Calculated properties

1. As1 Ca2 Ga1 O3 Zn1 (P4/nmm): r2SCAN volume 14 Å³ per atom
2. Al1 In5 Rh3 Te1 (Fmm2): PBEsol net magnetic moment 0.0 μB per atom
3. Ca2 O10 Pb1 Si2 Zr1 (P1̄): HSE06 calculated least direct gap 4.25 eV
4. InPO4 (I41/amd): HSE06 calculated least direct gap 5.14 eV, density 5.27 g/cm³ [measured: InPO4 (Cmcm): density 4.9 g/cm³]
5. NbMn (Pm-3m): r2SCAN density 8.64 g/cm³, energy above competing phases 51 meV/atom, cohesive energy 4.79 eV/atom, states at Fermi level 0.30 per eV per atom
6. Ge2 Si1 Te1 Th2 (Ama2): r2SCAN formation energy -0.9 eV per atom
7. Ir1 Mg2 (I4/mmm): r2SCAN calculated band gap 0.0 eV
8. Co5Ni2Pt5 (P-1), (12-1) surface: r2SCAN surface energy 1.9 J/m²
9. W6MoSe6S8 (R3): r2SCAN+rVV10 volume 19 Å³ per atom
10. Co1 Mn2 O8 Rh3 (R3̄m): r2SCAN bulk modulus 191 GPa
11. H1 Li11 N4 (P6₃mc), (213̄0) surface: r2SCAN surface energy 0.7 J/m²
12. K1 O5 Tl3 U1 (Cm): r2SCAN formation energy -2.0 eV per atom
13. CrIrAu (P4/nmm): r2SCAN shear modulus 77 GPa, Young's modulus 201 GPa
14. LTT La₂NiO₄: r2SCAN volume 14 Å³ per atom [measured: volume 13.51 Å³/atom (diffraction)]
15. Cu1 Se4 Tl2 V1 (C2): DD-r2SCANH with spin-orbit coupling calculated band gap 1.2 eV
16. Ga1 Pd2 Sn3 (Pcca), (101) surface: RPBE adsorption energy of C by RPBE 3.73 eV, adsorption energy of CH3 by RPBE 0.95 eV, adsorption energy of C less that of CH3 by RPBE 2.78 eV